formula  space group  system  functional  remark  result  measured
AgPt₂  Cmcm  -  EAM (force field)  -  cell volume per atom 15.1 Å³ per atom  -
Hf₂AgCuK₂S₆  Amm2  -  r²SCAN  -  calculated lowest direct bandgap 1.138 eV  -
Ca₂CN₂H₂  P3̄m1  -  r²SCAN  -  formation energy from the elements -0.89 eV per atom  -
WTl₆O₁₂  R3̄  -  r²SCAN  -  directionally averaged hole effective mass (harmonic mean) 3.041 m0  -
Cd₄HgS₃Se₂  Imm2  -  Stillinger-Weber (force field)  without LO-TO splitting  highest phonon wavenumber at q = 0 (without LO–TO splitting) 371 cm⁻¹  -
Al₄In₂N₃P₃  P3m1  -  PET-OMat-S (machine-learned potential)  -  elastic modulus C44 34.47 GPa; Poisson's ratio from the Hill-averaged bulk and shear moduli 0.313; hardness (Vickers, empirical estimate) 6.179 GPa; polycrystalline longitudinal elastic wave velocity vl 6.267 km s⁻¹; transverse wave speed cT in a polycrystalline solid 3.270 km s⁻¹; Debye characteristic temperature from elastic data 422.9 K  -
BiPTe₃  R3m  -  PET-OMAD-S+D3(BJ) (machine-learned potential)  -  softest optical mode frequency at q = 0 (negative if unstable) 60.39 cm⁻¹  -
C₁₂H₆N₂O₂S  P2₁/c  at a pressure of 4 GPa  HSE06+D3  -  cell volume per atom 9.2 Å³ per atom  C12H6N2O2S (P21/c) at ambient pressure: volume = 10.99 Å³/atom (120 K, diffraction)
C₁₈H₂₂As₂O₄  P1̄  -  HSE06+D3  -  crystallographic density Dx 1.595 g cm⁻³; average nearest-neighbor distance 1.136 Å; lattice parameter a 6.776 Å; b 7.718 Å; length of lattice vector c 9.961 Å; average distance from the As site to its 2 nearest neighbors 1.836 Å  -
TaSn₂Sc₃Ca₃O₁₄  P321  -  HSE06  -  CBM effective mass 0.54 m0  -
BiNaBaS₃  P2₁/m  -  SCAN  doubtful: it includes the strain energy of another functional's geometry  formation energy from the elements -1.24 eV per atom  -
TlNa₂PTe₄  I4̄2m  -  MS2  -  directionally averaged hole effective mass (harmonic mean) 0.639 m0  -